First-principles data

| crystal | space group | case | observed | theory | result |
|---|---|---|---|---|---|
| monoclinic HfO2 | P21/c | -3% biaxial strain in the (001) plane | unstrained HfO2 (P21/c): volume = 11.53 Å³/atom (diffraction) | PET-OMat-S (machine-learned potential) | volume per atom 11.3 Å3/atom |
| NiSnNb2O8 | C2/m | +1% biaxial strain in the (001) plane | - | DFT-PBE | longest O–neighbour distance in the first coordination sphere 2.157 Å; strain component in the direction normal to (001) -0.646 % |
| Li5PS4Cl2 | #38 | -1.5% strain applied along the [010] axis | - | rev-vdW-DF2 | direction-averaged hole mass m_h (harmonic mean) 1.271 m0; strain energy 0.583 meV/atom; uniaxial stress σ (positive in tension) -0.658 GPa |
| GeZr2SiO8 | #44 | - | - | rigid-ion Morse (force field) | volume per atom 10.8 Å3/atom |